DFT results

Al5InN6 (P31m) by GGA-PBE -> volume 11.4 Å³/atom
beta-Ti3Au, (001) in-plane biaxial strain of -2% by PET-MAD-S 1.6 (machine-learned potential) -> volume 16.2 Å³/atom; vs expt.: unstrained Ti3Au (Pm-3n): volume 16.54 Å³/atom (diffraction)
Li2CoCl4 (Cmmm) by GGA-PBE -> volume 19.6 Å³/atom
CsBa2AsCl2 (P-6m2), +2.25% uniaxial strain along [11-20] by MACE-MPA-0 (machine-learned potential) -> volume 39.7 Å³/atom
ScCuTi2O6 (I-42m) by r²SCAN -> volume 10.5 Å³/atom
K2SeBr6 (Fm-3m), pressure: 1 GPa by r²SCAN -> volume 30.4 Å³/atom; vs expt.: K2SeBr6 (Fm-3m) at ambient pressure: volume 30.91 Å³/atom (diffraction)
FeNi3B2 (Fmm2) by PET-OMat-S (machine-learned potential) (remark: not the ground state) -> volume 8.8 Å³/atom
ordered Sc0.5Al0.5N (P3m1), pressure: 10 GPa by PET-MAD-S 1.6+D3(BJ) (machine-learned potential) -> volume 11.0 Å³/atom
AgGa2 (I4/mmm) by PET-MAD-S 1.6 (machine-learned potential) -> volume 17.3 Å³/atom
pre-perovskite PbTiO3, uniaxially strained by -2% along [001] by PET-MAD-S 1.6 (machine-learned potential) -> volume 14.6 Å³/atom; vs expt.: unstrained PbTiO3 (I4/m): volume 14.65 Å³/atom (293 K, diffraction)
Mg3O2Se (P-3m1) by SevenNet-0 (machine-learned potential) -> volume 13.0 Å³/atom
B2 CoHf (Pm-3m) by GGA-PBEsol (remark: not the ground state) -> volume 15.0 Å³/atom; vs expt.: volume 15.84 Å³/atom (diffraction)
3R-WS2 (R3m) by GFN1-xTB (tight binding) (remark: doubtful: it relaxed to a cell whose proportions differ from the given one's by over 8%) -> volume 16.9 Å³/atom; vs expt.: volume 17.74 Å³/atom (diffraction)
WMoP2As2 (Cm) by GGA-PBEsol -> volume 15.6 Å³/atom
Tl6VNbO8 (Amm2), +0.8% biaxial strain in the (001) plane by PET-OMAD-S (machine-learned potential) -> volume 19.5 Å³/atom
SiGe (Imm2) by PET-OMat-S (machine-learned potential) -> volume 21.9 Å³/atom
PbSnSb2 (R3m), pressure: 1 GPa by vdW-DF-C09 -> volume 38.5 Å³/atom
Ag5InSnSb (Pmm2), (001) in-plane biaxial strain of +3% by PET-OMAD-S (machine-learned potential) -> volume 19.9 Å³/atom
Cd3SSeTe (Cc) by PET-OMat-S (machine-learned potential) -> volume 30.5 Å³/atom
In8SeSTe6 (Cmm2), pressure: 1 GPa by PET-MAD-S 1.6 (machine-learned potential) -> volume 30.3 Å³/atom
monoclinic CoGe, (001) in-plane biaxial strain of +2.4% by PET-OMAD-S (machine-learned potential) -> volume 13.2 Å³/atom
TaW3Si8 (C2/m), +3% uniaxial strain along [100] by PET-MAD-S 1.6 (machine-learned potential) -> volume 13.8 Å³/atom
AgLiTa2O6 (Cmmm), at 2 GPa by CHGNet 0.3.0 (machine-learned potential) -> volume 12.0 Å³/atom
ordered W0.75Mo0.25O3 (Pmm2) by PET-OMAD-S (machine-learned potential) -> volume 13.9 Å³/atom